rock-salt ScN in #225 | DFT-LDA | longitudinal speed of sound in a polycrystal: 10.00 km/s | transverse speed of sound in a polycrystal: 6.196 km/s | elastic Debye temperature: 918.0 K [measured: Debye temperature = 721 K]
Ge₅C₃ in #215 | DFT-LDA | longitudinal speed of sound in a polycrystal: 6.859 km/s | transverse speed of sound in a polycrystal: 4.097 km/s | elastic Debye temperature: 559.2 K
NaLi₅MnCl₈ in #71 | GGA-PBE | longitudinal speed of sound in a polycrystal: 4.482 km/s | transverse speed of sound in a polycrystal: 2.538 km/s | elastic Debye temperature: 311.9 K
ordered InGa₀.₅Al₁.₅PN₂ in #1 | SevenNet-0 (machine-learned potential) | longitudinal speed of sound in a polycrystal: 5.780 km/s | transverse speed of sound in a polycrystal: 2.920 km/s | elastic Debye temperature: 392.9 K
simple cubic Se | MACE-MPA-0 (machine-learned potential) | longitudinal speed of sound in a polycrystal: 3.948 km/s | transverse speed of sound in a polycrystal: 1.603 km/s | elastic Debye temperature: 188.7 K [measured: Se (amorphous): longitudinal speed of sound = 1.84 km/s (ultrasonic), transverse speed of sound = 0.96 km/s (290 K); Se (hexagonal, P3121): Debye temperature = 150 K (low-temperature value)]
B2 CsCl | PET-OMAD-S (machine-learned potential) | longitudinal speed of sound in a polycrystal: 2.774 km/s | transverse speed of sound in a polycrystal: 1.589 km/s | elastic Debye temperature: 163.0 K [measured: longitudinal speed of sound = 2.839 km/s (CsCl structure, polycrystal, derived from elastic constants and density, VRH average), transverse speed of sound = 1.594 km/s (CsCl type, 286 K, Hill average from single-crystal constants, ultrasonic pulse), Debye temperature = 175 K]
GaP | GGA-PBE | longitudinal speed of sound in a polycrystal: 6.057 km/s | transverse speed of sound in a polycrystal: 3.600 km/s | elastic Debye temperature: 431.3 K [measured: longitudinal speed of sound = 6.32 km/s (298 K), transverse speed of sound = 3.75 km/s, Debye temperature = 446 K (sphalerite)]
Ga₆PN₅ in #157 | MACE-MPA-0 (machine-learned potential) | longitudinal speed of sound in a polycrystal: 6.136 km/s | transverse speed of sound in a polycrystal: 3.567 km/s | elastic Debye temperature: 501.4 K
CoNiCu in #107 | GGA-PBE | longitudinal speed of sound in a polycrystal: 5.597 km/s | transverse speed of sound in a polycrystal: 2.968 km/s | elastic Debye temperature: 440.7 K
Si₃Sn₂Ge in #8 | PET-OMat-S (machine-learned potential) | longitudinal speed of sound in a polycrystal: 5.074 km/s | transverse speed of sound in a polycrystal: 3.003 km/s | elastic Debye temperature: 335.4 K
In₁₀AlGaN₁₂ in #121 | GFN1-xTB (tight binding) | longitudinal speed of sound in a polycrystal: 4.556 km/s | transverse speed of sound in a polycrystal: 2.342 km/s | elastic Debye temperature: 306.9 K
Ga₆P₃SbAs₂ in #6 | GGA-PBEsol | longitudinal speed of sound in a polycrystal: 5.199 km/s | transverse speed of sound in a polycrystal: 3.028 km/s | elastic Debye temperature: 355.8 K
3C-SiC in F-43m | GGA-PBE | longitudinal speed of sound in a polycrystal: 12.06 km/s | transverse speed of sound in a polycrystal: 7.668 km/s | elastic Debye temperature: 1147 K [measured: longitudinal speed of sound = 11.2 km/s (cubic), Debye temperature = 1200 K (3C, quoted as acoustic-phonon Debye temperature, approximate); SiC (phase not stated): transverse speed of sound = 7700 m/s (ceramic, hot-pressed)]
Sn₂SiGe₃ in #36 | PET-MAD-S 1.6 (machine-learned potential) | longitudinal speed of sound in a polycrystal: 4.572 km/s | transverse speed of sound in a polycrystal: 2.688 km/s | elastic Debye temperature: 299.1 K
ordered In₀.₂₅Al₀.₂₅Ga₀.₅As₀.₇₅Sb₀.₂₅ in #8 | MACE-MPA-0 (machine-learned potential) | longitudinal speed of sound in a polycrystal: 4.314 km/s | transverse speed of sound in a polycrystal: 2.326 km/s | elastic Debye temperature: 259.3 K
SnSe2 in Fd-3m | PBE+D3(BJ) | longitudinal speed of sound in a polycrystal: 3.384 km/s | transverse speed of sound in a polycrystal: 1.974 km/s | elastic Debye temperature: 217.3 K [measured: SnSe2 (1T, CdI2-type, P-3m1): Debye temperature = 180 K (powder, calorimetric, low-temperature heat capacity)]
AlInO₃ in #161 | DFT-LDA | longitudinal speed of sound in a polycrystal: 7.309 km/s | transverse speed of sound in a polycrystal: 4.135 km/s | elastic Debye temperature: 636.4 K
HgTe in #216 | GGA-PBEsol (remark: doubtful) | longitudinal speed of sound in a polycrystal: 2.695 km/s | transverse speed of sound in a polycrystal: 1.205 km/s | elastic Debye temperature: 124.3 K [measured: longitudinal speed of sound = 2.76 km/s (298 K), Debye temperature = 144 K (sphalerite, 0 K)]
Ga4As3P in P-43m | GFN1-xTB (tight binding) | longitudinal speed of sound in a polycrystal: 4.610 km/s | transverse speed of sound in a polycrystal: 2.501 km/s | elastic Debye temperature: 289.6 K
rock-salt CaSe in #225 | SevenNet-0 (machine-learned potential) | longitudinal speed of sound in a polycrystal: 4.558 km/s | transverse speed of sound in a polycrystal: 2.557 km/s | elastic Debye temperature: 284.1 K
zinc-blende HgSe in #216 | AM05 (remark: doubtful) | longitudinal speed of sound in a polycrystal: 2.928 km/s | transverse speed of sound in a polycrystal: 1.230 km/s | elastic Debye temperature: 133.0 K [measured: Debye temperature = 151 K (from elastic constants, 10 MHz pulse-echo elastic constants)]
ordered In₀.₇₅Ga₀.₂₅P in #215 | GGA-PBE | longitudinal speed of sound in a polycrystal: 4.947 km/s | transverse speed of sound in a polycrystal: 2.783 km/s | elastic Debye temperature: 315.3 K
AlGa3P4 in P-43m | GFN1-xTB (tight binding) | longitudinal speed of sound in a polycrystal: 5.981 km/s | transverse speed of sound in a polycrystal: 3.366 km/s | elastic Debye temperature: 396.7 K
ordered Al₀.₅Ga₀.₅Sb₀.₂₅As₀.₇₅ in #35 | PET-OMat-S (machine-learned potential) | longitudinal speed of sound in a polycrystal: 4.881 km/s | transverse speed of sound in a polycrystal: 2.860 km/s | elastic Debye temperature: 321.8 K
InAl2Ga3N6 in Pm | PET-MAD-S 1.6 (machine-learned potential) | longitudinal speed of sound in a polycrystal: 7.745 km/s | transverse speed of sound in a polycrystal: 4.381 km/s | elastic Debye temperature: 639.3 K
GaAl₅Sb₅As in #6 | SevenNet-l3i5 (machine-learned potential) | longitudinal speed of sound in a polycrystal: 4.120 km/s | transverse speed of sound in a polycrystal: 2.061 km/s | elastic Debye temperature: 223.6 K
LiGaSi in F-43m | PET-OMat-S (machine-learned potential) | longitudinal speed of sound in a polycrystal: 6.065 km/s | transverse speed of sound in a polycrystal: 3.717 km/s | elastic Debye temperature: 475.9 K
cubic perovskite MgRbF₃ in #221 | GGA-PBE | longitudinal speed of sound in a polycrystal: 5.508 km/s | transverse speed of sound in a polycrystal: 3.231 km/s | elastic Debye temperature: 441.6 K
ordered Mg₀.₂₅Zn₀.₅Cd₀.₂₅O in #6 | GGA-PBEsol | longitudinal speed of sound in a polycrystal: 5.436 km/s | transverse speed of sound in a polycrystal: 2.321 km/s | elastic Debye temperature: 328.3 K
Sn3SiGe in Pm | PET-OMat-S (machine-learned potential) | longitudinal speed of sound in a polycrystal: 4.002 km/s | transverse speed of sound in a polycrystal: 2.330 km/s | elastic Debye temperature: 246.4 K
InGaAl2Sb4 in I-42m | PET-OMat-S (machine-learned potential) | longitudinal speed of sound in a polycrystal: 4.069 km/s | transverse speed of sound in a polycrystal: 2.295 km/s | elastic Debye temperature: 240.4 K
LaYAl₆ in #187 | GGA-PBE | longitudinal speed of sound in a polycrystal: 5.645 km/s | transverse speed of sound in a polycrystal: 3.294 km/s | elastic Debye temperature: 393.6 K